Within r2SCAN+rVV10, Si$_{2}$O$_{3}$NH in P2$_{1}$, #4 is found to have a shear modulus of 45 GPa and a Young's modulus of 88 GPa. VAsO$_{5}$ in C2, #5 was studied in r2SCAN, where its density equals 3.31 g/cm³ and its cohesive energy equals 4.63 eV/atom. GaSnTaS$_{5}$ in P1, #1 was studied in r2SCAN+rVV10, where its volume equals 22.8 Å³/atom. Within PBEsol, VPdGe in Pnma, #62 is found to have a volume of 14.5 Å³/atom. Within r2SCAN, CrB in Pnma, #62 is found to have a largest atomic moment of 1.07 μB, a magnetisation of 0.00 T, a size of the spin polarisation at Fermi level of 0.00 % and a lead of parallel spins over the best other order of -20 meV per magnetic atom. LiMn$_{2}$Pd$_{3}$ in Pmmm, #47 was studied in r2SCAN, where its formation energy equals -0.49 eV/atom. Mn3Te4 in C2/m was studied in r2SCAN (remark: the magnetic order is undecided), where its largest atomic moment equals 4.30 μB, its magnetisation equals 0.82 T, its size of the spin polarisation at Fermi level equals 99 % and its lead of parallel spins over the best other order equals 0.0 meV per magnetic atom. Within r2SCAN, Mn2ZnC in P63/mmc is found to have a density of 6.80 g/cm³, an energy above competing phases of 20 meV/atom, a cohesive energy of 3.97 eV/atom and a states at Fermi level of 0.35 per eV per atom. Within r2SCAN, Ca2CrNbN4 in P2/m is found to have a density of 4.98 g/cm³ and a cohesive energy of 5.37 eV/atom. Within r2SCAN, SrGa2Si2O8 in P21/c is found to have a shear modulus of 36 GPa and a Young's modulus of 92 GPa. CoCu$_{7}$(111) in Fm$\bar{3}$m, #225 was studied in r2SCAN, where its surface energy equals 1.65 J/m2. La2FeTe4 in I-4m2 was studied in r2SCAN+rVV10, where its net magnetic moment equals 0.00 μB/atom. YCoGe in Pnma, #62 was studied in PBEsol, where its formation energy equals -0.72 eV/atom. Within r2SCANh, Sr$_{3}$Zr$_{2}$O$_{7}$ in I4/mmm, #139 is found to have a net magnetic moment of 0.00 μB/atom. Within r2SCAN+rVV10, Mn2PtTe in I4/mmm is found to have a volume of 20.4 Å³/atom. Within r2SCAN+U, SrFeSiO$_{4}$ in P1, #1 is found to have a largest atomic moment of 3.39 μB, a magnetisation of 0.00 T and a lead of parallel spins over the best other order of -3 meV per magnetic atom. Ba$_{3}$ZrO$_{5}$ in C2/m, #12 was studied in r2SCAN, where its formation energy equals -3.23 eV/atom. Within r2SCAN+rVV10, PtV$_{2}$Te$_{3}$ in Cm, #8 is found to have a formation energy of -0.53 eV/atom. Within HSE06 with spin-orbit coupling, SrZnSn in P6$_{3}$/mmc, #194 is found to have a band gap by HSE06 with spin-orbit coupling of 0.00 eV and an inversion energy by HSE06 (negative if inverted) of 0.32 eV. Within HSE06, NiAl$_{2}$SiO$_{6}$ in R3, #146 is found to have a Young's modulus in HSE06 of 380 GPa, a shear modulus of 151.5 GPa and a bulk modulus in HSE06 of 257 GPa. Within r2SCAN, SiI$_{2}$ in R$\bar{3}$, #148 is found to have a net magnetic moment of 0.00 μB/atom. Within r2SCAN+U, CaMnAl$_{2}$O$_{6}$ in Cmcm, #63 is found to have a theoretical band gap of 3.27 eV. NaGa$_{2}$Cr$_{2}$O$_{4}$ in P$\bar{3}$m1, #164 was studied in r2SCAN+U, where its density equals 5.15 g/cm³ and its states at Fermi level equals 0.076 per eV per atom. orthorhombic Ca₂RuSbO₇ in Imma, No. 74 was studied in HSE06, where its theoretical band gap equals 2.28 eV. Within r2SCAN, Y4O5 in I4cm is found to have a formation energy of -3.55 eV/atom. Within r2SCAN, CaMgFeTe$_{3}$ in P1, #1 is found to have a theoretical least direct gap of 0.39 eV. In experiments on PrVO4 (I41/amd), the band gap is 3.06 eV (optical absorption). PrVO$_{4}$ in I4$_{1}$/amd, #141 was studied in HSE06 (remark: 4f levels left out), where its theoretical least direct gap equals 4.62 eV. Ir$_{4}$Ge$_{3}$ in I$\bar{4}$3d, #220 was studied in r2SCAN, where its volume equals 16.8 Å³/atom. Ga$_{2}$Ge$_{7}$ in P$\bar{6}$m2, #187 was studied in r2SCAN, where its density equals 5.31 g/cm³, its energy above competing phases equals 36 meV/atom, its cohesive energy equals 3.61 eV/atom and its states at Fermi level equals 0.12 per eV per atom. MnFeF$_{6}$ in P2$_{1}$/c, #14 was studied in r2SCAN+U, where its shear modulus equals 34 GPa and its Young's modulus equals 70 GPa. Cd$_{2}$BeTe$_{3}$ in Cmc2$_{1}$, #36 (light: lamp, lifetime: 1, gap: HSE06, bands: semilocal) was studied in AMSET (on r2SCAN's bands), where its mobility of electrons in the cell equals 374.4 cm²/(V s) and its mobility of holes in the cell equals 51.5 cm²/(V s). MnO$_{2}$(110) in Pbcn, #60 was studied in r2SCAN+U, where its ionization energy equals 7.28 eV.